TeO2 in P212121, #19; HSE06; calculated Eg^dir 4.43 eV; calculated electronic band gap Eg with SOC included 4.14 eV [observed: TeO2 (alpha-TeO2 (paratellurite), P41212): smallest direct gap = 3.79 eV (powder, diffuse reflectance spectroscopy); TeO2 (amorphous): optical gap = 3.37 eV]
Rb2AsP2 in Fmmm, #69; HSE06; calculated Eg^dir 1.20 eV; calculated electronic band gap Eg with SOC included 1.16 eV